CKPTi2 in P4mm (-2.25% biaxial strain in the (110) plane) was studied in GGA-PBEsol, where its a-axis length equals 4.002 Å, its c lattice constant equals 6.464 Å, its calculated density equals 2.854 g/cc, its average nearest-neighbor distance ⟨d_NN⟩ equals 2.286 Å, its shortest C–X distance (X in the first shell) equals 2.068 Å and its maximum distance from C to its first-shell neighbors equals 2.068 Å.
GeSnO4 in F-43m was studied in r²SCAN (remark: doubtful: it includes the strain energy of another functional's geometry), where its E_form equals -1.49 eV per atom.
SnSi5 in P3m1 (on the lattice of GeSi5) was studied in r²SCAN, where its average nearest-neighbor distance ⟨d_NN⟩ equals 2.323 Å and its average of the 4 shortest interatomic distances from the Sn site equals 2.465 Å.
Within rev-vdW-DF2, HfSSe in P2/m (+3% biaxial strain in the (100) plane) is found to have a strain-induced change in total energy of 19.34 meV atom⁻¹ and a mean in-plane stress (negative in compression) of 4.167 GPa.
Within rev-vdW-DF2, Mo2SeTe3 in P-6m2 is found to have an E_form of -0.34 eV per atom.
Within GGA-PBE, Ca2O6SnTi in Pmm2 is found to have a computed band gap E_g of 2.88 eV.
Within GGA-PBE, a two-dimensional (2D) nanosheet of Bi2S3 (bismuth sulphide) is found to have an ionization potential of 6.46 eV.
Pb2SSe in R-3m was studied in PBE0, where its computed E_g (direct) equals 1.350 eV. In the lab, PbS0.5Se0.5 (alloy, Fm-3m) shows a band gap of 0.33 eV (300 K).